Calculated properties

Compound & Space group & System & Method & Remark & Result & lab value \\
\hline
Bi2OS2 & No. 36 & - & PBEsol & without LO-TO splitting & maximum zone-center phonon frequency (no LO-TO splitting) 418 1/cm & - \\
Ga2S3 (gallium(III) sulfide) & No. 44 & - & HSE06 & - & calculated energy gap 2.64 eV & Ga2S3 (Cc): band gap = 3.4 eV \\
AsS2Sc3 & No. 164 & - & r2SCAN+SOC & - & atomic volume 18.6 Å3/atom & - \\
Cd3Ge8Mg & No. 166 & - & mBEEF & doubtful: it includes the strain energy of another functional's geometry & mixing enthalpy with respect to R-3m MgGe2 and R-3m CdGe2 10.80 meV/atom & - \\
CaP2Ru2 & No. 139 & - & PET-OMAD-S (machine-learned potential) & - & incompressibility 113 GPa & - \\
CaHfNi2 & No. 123 & - & PBEsol & - & DOS within ~0.2 eV of EF 0.633 states/eV per atom; Fermi-surface average of vF 4.135 10⁵ m/s; G_VRH 41.62 GPa; E_VRH 107.5 GPa; elastic constant C11 153.4 GPa; elastic constant C12 66.26 GPa & - \\
MoSi2-type Au2Al & I4/mmm & +1.6% uniaxial strain along [110] & EAM (force field) & - & minimum optical phonon frequency ω_min at the Γ point (imaginary modes negative) 90.67 1/cm & - \\
HfMoNb2 & No. 71 & - & PET-MAD-S 1.6 (machine-learned potential) & - & heat of formation -0.08 eV per atom & - \\
As2GaN2Sb3 & No. 38 & - & HSE06 & - & atomic volume 19.8 Å3/atom & - \\
Cu2YZn3 & No. 191 & - & PBEsol & - & resistivity–mean free path product in the basal plane 11.25 10⁻¹⁶ Ω m²; ρ × λ parallel to the c axis 9.064 10⁻¹⁶ Ω m²; Hill-averaged Poisson ratio 0.284; vL (polycrystal) 4.924 km s⁻¹; transverse sound velocity vt of the polycrystalline aggregate 2.703 km s⁻¹; Debye temperature from elastic constants 361.1 K & - \\
Ba2Lu2O5 & No. 123 & - & HSE06 & - & calculated Eg (direct) 3.428 eV & - \\
Ca2S5SeZn4 & No. 156 & - & HSE06 & - & calculated Eg (direct) 2.422 eV & - \\
o-hafnium oxide & No. 29 & at p = 10 GPa & PET-OMAD-S+D3(BJ) (machine-learned potential) & - & atomic volume 10.3 Å3/atom & HfO2 (P21/c) at ambient pressure: volume = 11.53 Å³/atom (diffraction) \\
Ni6SnW & No. 123 & - & HSE06 & - & incompressibility 208 GPa & - \\
Ge2La2NbTi & No. 115 & - & PBEsol & - & DOS within ~0.2 eV of EF 1.063 states/eV per atom & - \\
Ba2TaO4 & I4/mmm & - & r2SCAN & - & unit-cell edge length a 4.086 Å; c 13.42 Å; calculated density 7.700 g/cm3; mean nearest-neighbour (NN) spacing 2.219 Å; shortest Ta–X distance (X in the first shell) 2.026 Å; longest Ta–X distance (X = first-shell neighbor) 2.043 Å & - \\
Ga2GeNi2 & No. 164 & - & HSE06 & - & calculated energy gap 0.00 eV & - \\
HfN3TiV & No. 156 & - & PET-OMat-S (machine-learned potential) & - & minimum optical phonon frequency ω_min at the Γ point (imaginary modes negative) 120.5 1/cm & - \\
HgS3Zn2 & No. 24 & - & HSE06 & - & me* 0.14 m_e & - \\
NaRuF6 & R-3 & +1% biaxial strain in the (0001) plane & r2SCAN & - & highest spin moment of any atom 1.842 μ_B; energy difference ΔE with respect to the unstrained lattice 0.089 meV/atom; mean in-plane normal stress in the tension-positive convention 0.150 GPa & - \\
Li2SrTe2 & No. 139 & - & vdW-DF3-opt2 & - & atomic volume 26.3 Å3/atom & - \\
CGe5Si2 & No. 25 & - & PBEsol & - & atomic volume 18.7 Å3/atom & - \\
Al3CuGa2O8 & No. 44 & - & r2SCAN & - & average distance from Al to its 4 nearest neighbors 1.879 Å & - \\
AgAl3Si2Y3 & No. 189 & - & PBEsol & - & G_VRH 57.16 GPa; E_VRH 142.2 GPa; elastic constant C11 146.4 GPa; elastic constant C12 62.95 GPa; elastic constant C13 60.91 GPa; elastic constant C33 171.4 GPa & - \\